DFT results

## C14H18Ag2Cl4N2 (C2/m)
SCAN+rVV10 results
remark: doubtful: it includes the strain energy of another functional's geometry
E_f: -0.2 eV atom⁻¹

## BaPdZn3 (Pm-3m)
MACE-MPA-0 (machine-learned potential) results
volume: 25 A^3/atom

## Pd7Ti2 (C2/m)
GGA-PBEsol results
N(E) within ~0.2 eV of E_F: 0.727 states/eV per atom

## GaRu8 (I4/mmm)
r²SCAN results
N(E) within ~0.2 eV of E_F: 0.774 states/eV per atom
polycrystalline shear modulus in the Voigt-Reuss-Hill approximation: 153.1 GPa
Hill Young's modulus E_H: 390.0 GPa
elastic constant C11: 474.3 GPa
elastic constant C12: 193.3 GPa
elastic constant C13: 195.7 GPa

## Co3FeSc2 (R-3m)
HSE results
total magnetic moment per atom: 0.9 μB per atom

## Al13C2 (R-3m)
BLYP results
theoretical energy band gap: 0.0 eV

## chalcopyrite copper gallium sulfide
HSE results
theoretical minimum direct band gap: 2.198 eV
measured: band gap 2.53 eV (with an exciton binding energy of 29 meV added, extrapolated to 0 K, by photoluminescence, on a single crystal)

## MgScS2 (R-3m)
HSE results
Debye temperature from elastic constants: 548.9 K

## Ba3Ir4NaTa4 (I4mm)
GGA-PBEsol results
N(E) within ~0.4 eV of E_F: 0.785 states/eV per atom

## La2Fe2SiGe3 (Cm)
HSE results
N(E) within ~0.4 eV of E_F: 0.361 states/eV per atom

## Mo2PtSe8V (P2/m)
BEEF-vdW results
total magnetic moment per atom: 0.1 μB per atom

## ordered CdSe0.4Te0.6 (Immm)
r²SCAN results
volumetric mass density: 7.009 g/cm³
average nearest-neighbour interatomic distance: 2.894 Å
lattice parameter a: 4.158 Å
b lattice parameter: 5.957 Å
length of lattice vector c: 21.10 Å
mean distance between the cadmium site and the 6 closest atoms: 2.969 Å

## Cr7Ge (Pm-3), (111) in-plane biaxial strain of -1%
HSE results
theoretical energy band gap: 0.0 eV

## O4PtSn (Cmmm)
r²SCAN+D3(BJ) results
remark: doubtful: the gap is so narrow that the bands may be inverted
conduction-band effective mass: 0.29 m0

## H4PbTi (R-3m)
PBEsol+DMFT results
largest long-lived d-shell local moment in the paramagnetic state: 0.178 μB
instantaneous d-shell moment (maximum over sites): 1.608 μB
quasiparticle mass enhancement 1/Z: 1.153

## HfAlGe (Cmcm), -0.75% biaxial strain in the (001) plane
r²SCAN results
N(E) within ~0.2 eV of E_F: 0.412 states/eV per atom
E_strained − E_unstrained: 1.090 meV/atom
mean in-plane stress (negative in compression): -1.181 GPa

## Mg3Al2S6 (R3), on the lattice of Mg3Al2Se6
r²SCAN results
elastic constant C33: 62.96 GPa
elastic constant C44: 19.61 GPa
Poisson's ratio (Voigt–Reuss–Hill average): 0.189
polycrystalline longitudinal elastic wave velocity v_l: 5.602 km s⁻¹
shear sound speed (polycrystalline): 3.470 km s⁻¹
Debye temperature from elastic constants: 382.5 K

## CoAgCu6 (P2/m)
SevenNet-l3i5 (machine-learned potential) results
volume: 13 A^3/atom

## CaGeO3 wollastonite (P-1), +0.8% biaxial strain in the (001) plane
r²SCAN results
volume: 15 A^3/atom
measured: unstrained CaGeO3 (P-1): volume 14.31 Å³/atom (diffraction)

## Mg2GeS4 (Fd-3m)
TASK results
hole effective mass (harmonic mean over directions): 0.526 m0

## rhombohedral Ba2BiO6Ta, under 3 GPa
r²SCAN results
theoretical minimum direct band gap: 2.866 eV
measured: Ba2BiO6Ta (R-3): band gap 3.2 eV (film, 40 nm, optical absorption)

## Ba3GaIn2Mg3 (P-62m)
GGA-PBEsol results
remark: doubtful
N(E) within ~0.2 eV of E_F: 0.884 states/eV per atom

## CoH4K2O10S2 (P-1)
GGA-PBEsol results
onset of the high-absorption region (α ≥ 10/μm): 6.277 eV
589 nm reflectivity: 7.258 %
n at 589 nm: 1.738
589 nm extinction coefficient: 0.006
n at 193 nm: 1.858
193 nm extinction coefficient: 0.169

## PPt5Sc (P4/mmm)
MACE-MPA-0 (machine-learned potential) results
softest optical mode frequency at q = 0 (negative if unstable): 71.63 1/cm